compound; symmetry; case; measured; theory; remark; result
InAlPAs; R3m; neutral O interstitial, 28-atom cell, from the pure elements; -; PBE+D3(BJ); doubtful: it includes the strain energy of another functional's geometry; defect formation energy -2.39 eV
cubic ordered CuBr0.25Cl0.75; P-43m; -; -; PET-OMAD-S+D3(BJ) (machine-learned potential); -; "shear modulus (Hill average) 8.46 GPa; Young's modulus (Hill average) 24.37 GPa; highest zone-centre vibration of the computed cell 269.3 cm⁻¹; energy of mixing from CuCl and CuBr in the F-43m structure 1.102 meV/atom; Poisson's ratio (Hill average) 0.440; longitudinal speed of sound in a polycrystal 3.999 km/s"
rhombohedral IrPd; R-3m; (11-20) surface plane, 9.5 Å slab; -; DFT (PBE); -; work function 4.81 eV
monoclinic ordered Hg0.25Zn0.75Te0.5Se0.5; Cm; -; -; DFT (r2SCAN); -; volume 27.2 Å³ per atom
monoclinic MgZnCdO3; Cm; -; -; DFT (PBE); -; energy of formation -1.64 eV per atom
tetragonal CoSn2; I4/mcm; (101) surface plane, 8.3 Å slab; -; DFT (PBE); -; work function 4.25 eV
monoclinic Sn5ZnO6; Pm; two-dimensional crystal, 1 layer thick; -; HSE06@PBE; -; computed band gap 3.48 eV
SnGe; F-43m; (110) surface, 8.6 Å film, hydrogen-capped; -; DFT (PBEsol); -; surface energy relative to the bulk and H2 molecules 0.435 J/m²
CsMgCl3; P63/mmc; -; a = 7.269, c = 6.187 Å, density = 3.07 g/cm³ (hexagonal, CsNiCl3 type, single crystal, directly measured density); DFT (PBEsol); -; "lattice constant a 7.199 Å; lattice constant c 6.141 Å; density 3.176 g/cm³; mean distance to the nearest neighbour 2.712 Å; shortest distance between two atoms 2.490 Å"
Al2NP; P3m1; Si substituting for Al (4-fold site), under -2% of biaxial strain in the (0001) plane (on the ordered crystal's own axes), 1 in 18; -; vdW-DF-cx; doubtful: differences from other cells or methods may come from unequal k-meshes, smearings or other settings; "net spin moment of the cell 0.003 μB; largest spin moment on one atom 0.000 μB"
monoclinic ordered In0.25Al0.375Ga0.375As; C2; -; -; PET-OMat-S (machine-learned potential); -; energy of formation -0.34 eV per atom
HgZnSe2; R3m; -; -; hybrid DFT (HSE06); -; computed band gap 0.74 eV
rhombohedral ordered CaInSb0.25As0.75; R3m; neutral arsenic vacancy, supercell of 24 atoms; -; DFT (PBEsol); -; "mean outward shift of the defect site's first shell of neighbours 0.030 Å; largest shift of a host atom 0.176 Å"
trigonal CoNiCu; P3m1; (11-20) surface plane, 3.7 Å slab; -; DFT (PBEsol); -; work function 4.51 eV
NaInSe2; R-3m; (11-20) surface, 4.0 Å film; -; HSE06@PBE; -; ionization potential 6.19 eV
orthorhombic ordered WS1.5Se0.5; Pmm2; phosphorus replacing selenium, 1 in every 4 substituted; -; GFN1-xTB (tight binding); -; "computed widest gap near the Fermi level 0.842 eV; computed gap between filled and empty levels 0.000 eV"